DFT results

* C6H14CuO8 (space group P21/c): r2SCAN+rVV10 average QTAIM charge of Cu 1.32 e, average QTAIM charge of H 0.23 e, average QTAIM charge of C 0.88 e, average QTAIM charge of O -1.22 e
* rhombohedral NaMgGa(SO4)3 (space group R3c): HSE06 calculated smallest direct band-gap energy E_g,dir 5.86 eV, calculated band gap with SOC 5.86 eV
* hexagonal Sc5Sb3 (space group P63/mcm): r²SCAN ΔE_f -0.96 eV atom⁻¹; vs experiment: Sc5Sb3 (Pnma): formation enthalpy = -763 kJ/mol (give or take 0.029, at 298 K, by direct synthesis calorimetry)
* monoclinic Cs2BaThS4 (space group P2/m): HSE06 calculated smallest direct band-gap energy E_g,dir 3.03 eV, calculated band gap with SOC 2.99 eV, calculated minimum direct band gap with spin-orbit coupling 2.99 eV
* orthorhombic Sr2Sb2O5 (space group Pnma): r²SCAN hole eff. mass (c direction) 0.36 m_e, hole eff. mass (b direction) 2.2 m_e, a-axis hole mass m_h,a 24 m_e
* ZrCuSiAs-type LaZnAsO: r²SCAN conduction-band density-of-states effective mass 0.33 m_e, conduction-band effective DOS at 300 K 4.8e+18 cm^-3, CB1–CB2 separation 0.69 eV, m_h 0.44 m_e, valence-band density-of-states effective mass 1.6 m_e, VB effective density of states at 300 K 5.1e+19 cm^-3
* monoclinic Zr2PdGe2 (space group C2/m): r²SCAN G-modulus 66.4 GPa, modulus of elasticity 173 GPa, lateral contraction ratio ν 0.31, crystal density 8.02 g/cm3, bulk modulus 149 GPa, universal anisotropy index A^U 0.42
* trigonal Ba3NiGe2O8 (space group P-3m1): r2SCAN+U volume 14.9 Å³/atom
* monoclinic Ba2CrO5 (space group C2/m): r2SCAN+SOC spin splitting of the valence band 0.00 meV, valence-band linear Rashba/Dresselhaus spin-splitting coefficient 0.00 eV Å, SOC-induced conduction-band spin splitting 0.00 meV, linear spin-splitting coefficient of the conduction band 0.00 eV Å
* monoclinic FeRh3Ir4 (space group C2/m): r²SCAN unscreened plasma frequency 5.04 eV, rms Fermi velocity ⟨v_F²⟩^(1/2) 3.73 ×10⁵ m/s, interconnect figure of merit ρλ 8.25 ×10⁻¹⁶ Ω m², lowest plasma frequency ω_p 3.40 eV, Drude plasma energy (maximum over directions) 6.64 eV, product of resistivity and electron mean free path along the most favourable axis 5.34 ×10⁻¹⁶ Ω m²
* orthorhombic Nb14RuIr (space group Cmmm): r²SCAN imaginary part of the dielectric constant due to interband transitions at 3 eV 17, imaginary part of the dielectric constant due to interband transitions at 5 eV 18
* IrZn2 (space group P4/mmm): r²SCAN R(450 nm) 40 %, R(550 nm) 57 %, R(633 nm) 65 %, R(650 nm) 66 %